Simulation summary

At the DD-RSH-CAM level, Rb2K3AgO2Te in Pmm2 (ε_biax = +1% in the (100) plane) shows a calculated smallest direct gap of 3.738 eV.
According to DFT (PBEsol), HfGe in P21/m has a DOS within ~0.4 eV of E_F of 0.343 states/eV per atom and a maximum zone-centre phonon frequency ω_max of the modelled cell of 252.0 cm^-1.
According to DFT (r2SCAN), AgPdO2 in Pmmm has a DOS within ~0.2 eV of E_F of 0.402 states/eV per atom, a Fermi velocity averaged over the Fermi surface of 3.380 10⁵ m/s, a G_H of 20.84 GPa, a Hill Young's modulus E_H of 59.50 GPa, a ν (Hill average) of 0.427 and a longitudinal wave speed c_L in a polycrystal of 4.685 km s⁻¹.
According to DFT (r2SCAN), YbCu2Si2 in I4/mmm has a calculated bandgap energy of 0.00 eV. In experiments on it, the band gap is 0 eV (a metal, no gap).
According to N12-SX, CsSrAs in P4/nmm has a calculated bandgap energy of 1.59 eV.
At the DD-RSH-CAM level, 2H-WTe2 in P63/mmc (-1.6% [0001] uniaxial strain) shows a calculated bandgap energy of 1.16 eV. Experiment gives WTe2 (6-layer polytype, Pmn21) a band gap of 0.03 eV (film, doped, 2 layers, 10 K, ARPES).
According to DFT (PBEsol), KBiTi2O6 in P4mm has a volume of 12.4 Å3/atom.
According to DFT (PBEsol), Mg3PbSe4 in I-42m has a G_H of 6.40 GPa, a Hill Young's modulus E_H of 18.29 GPa, an elastic constant C11 of 52.76 GPa, an elastic constant C12 of 39.47 GPa and an elastic constant C13 of 38.98 GPa.
According to LAK, B2 CoHf (remark: not the ground state) has a DOS within ~0.2 eV of E_F of 0.296 states/eV per atom, a Fermi velocity averaged over the Fermi surface of 6.274 10⁵ m/s, a spin polarisation near the Fermi level of 76.31 % and a max. atomic spin moment m_s of 1.638 Bohr magnetons.
According to DFT (PBEsol), TiTaSi4 in F222 has a DOS within ~0.2 eV of E_F of 0.259 states/eV per atom, a ħω_p (directional average) of 4.297 eV and an orientation-averaged ρλ product of 19.65 10⁻¹⁶ Ω m².
At the PBEsol+D3(BJ) level, Sr2SiO4 in I4/mmm shows a calculated bandgap energy of 4.15 eV.
At the hybrid DFT (HSE06) level, CuInSTe in I212121 shows a calculated bandgap energy of 0.80 eV.
According to MACE-MPA-0 (machine-learned potential), Cd2Ga2O5 in R3m has an E_f of -1.51 eV per atom.
At the SOGGA level, TiNbC in R3m shows a DOS within ~0.2 eV of E_F of 0.719 states/eV per atom, a Fermi velocity averaged over the Fermi surface of 3.379 10⁵ m/s, a ħω_p (directional average) of 4.469 eV, an in-plane Drude plasma frequency of 4.291 eV, a c-axis Drude plasma frequency of 4.806 eV and an orientation-averaged ρλ product of 10.06 10⁻¹⁶ Ω m².
According to rev-vdW-DF2, SrPb2Te3 in P-3m1 has a m_h* (harmonic average over directions) of 0.197 mₑ, a G_H of 23.10 GPa, a Hill Young's modulus E_H of 57.82 GPa, an elastic constant C11 of 67.71 GPa and an elastic constant C12 of 18.20 GPa.
According to MS2, BeZn3S4 in P-43m has a calculated smallest direct gap of 3.224 eV.
At the DFT (r2SCAN) level, Sc2SiGeO7 in Cm (-1.5% biaxial strain in the (001) plane) shows an E(ε) − E(0) of 3.419 meV per atom and a ⟨σ_∥⟩ (tension positive) of -3.025 GPa.
According to DFT-LDA, MoGeO2 in C2/m (-1% biaxial strain in the (010) plane) has a Fermi velocity averaged over the Fermi surface of 6.170 10⁵ m/s and a ⟨σ_∥⟩ (tension positive) of -3.292 GPa.
According to HSE06+D3(BJ), Ga2Se2S in Cm has a volume of 21.3 Å3/atom.
According to DFT-LDA, HfZrSe2Te2 in P-3m1 (remark: doubtful: it includes the strain energy of another functional's geometry) has an E_f of -1.08 eV per atom.
According to PET-OMAD-S (machine-learned potential), CaIrCu in Imma has a B_0 of 122 GPa.
At the DFT (PBEsol) level, Li2BaCaAs2 in P-3m1 (remark: doubtful) shows an ε(0) of 27.2.
According to hybrid DFT (HSE06), Au2Ge2BiSb in Pm (+1% uniaxial strain along [001]) (remark: doubtful: it relaxed to a cell whose proportions differ from the given one's by over 8%) has a volume of 22.8 Å3/atom.
At the r2SCAN+rVV10 level, AgCu8 in I4/mmm shows a DOS within ~0.2 eV of E_F of 0.289 states/eV per atom.